Simulation summary

Experimentally, InVO4 (Cmcm) has a volume of 13.53 Å³/atom (diffraction).
Q: What does BEEF-vdW give for indium orthovanadate-V?
A: The V/N is 11.5 Å^3/atom.

Task: estimate the DFT-PBEsol result for Ti2W4MnCo in P21/m (2 + 2 superlattice).
Answer: density of states N(E) averaged over approximately EF ± 0.4 eV 0.755 states/eV per atom, spin polarization ratio near the Fermi energy 6.59 % and maximum site-projected spin moment 0.896 Bohr magnetons

Q: What does DFT (r2SCAN) give for LuScMn2Ru2Ge4 in C222?
A: The formation energy per atom is -0.59 eV per atom.

Task: estimate the PET-OMAD-S (machine-learned potential) result for HfZrGa2Sn4 in Cmme (m/n superlattice, m = 2, n = 2).
Answer: formation energy per atom -0.27 eV per atom

Task: estimate the AM05 result for AgCO3 in R-3c.
Answer: calculated band-gap energy 0.00 eV

Q: What does BLYP give for AgAuCu4 in C2/m (m/n superlattice, m = 2, n = 2) (remark: doubtful: it includes the strain energy of another functional's geometry)?
A: The formation energy per atom is 0.08 eV per atom.

Q: What does DFT (LDA) give for Ta2MoFe in P4/mmm?
A: The K0 is 255 GPa.

Task: estimate the DFT-PBEsol result for ZrTiMn2Co2 in Imm2 (m/n superlattice, m = 1, n = 1).
Answer: density 7.946 g/cm^3, mean NN distance 2.456 Å, unit-cell edge length a 4.578 Å, cell parameter along the b axis 4.868 Å, lattice parameter c 6.880 Å and mean nearest-neighbour (NN) distance of manganese for a coordination number of 6 2.362 Å

Task: estimate the AM05 result for Cu3Au-type Pt3Pb.
Answer: calculated band-gap energy 0.00 eV

Q: What does hybrid DFT (HSE06) give for YGe2 in P6/mmm?
A: The formation energy per atom is -0.52 eV per atom.

In experiments on LaOs2 (Fd-3m), the band gap is 0 eV (C15, a metal, no gap).
Q: What does DFT (r2SCAN) give for C15 LaOs2?
A: The calculated band-gap energy is 0.00 eV.

Q: What does optB88-vdW give for TiPd2Al in P63/mmc?
A: The density of states N(E) averaged over approximately EF ± 0.4 eV is 0.711 states/eV per atom.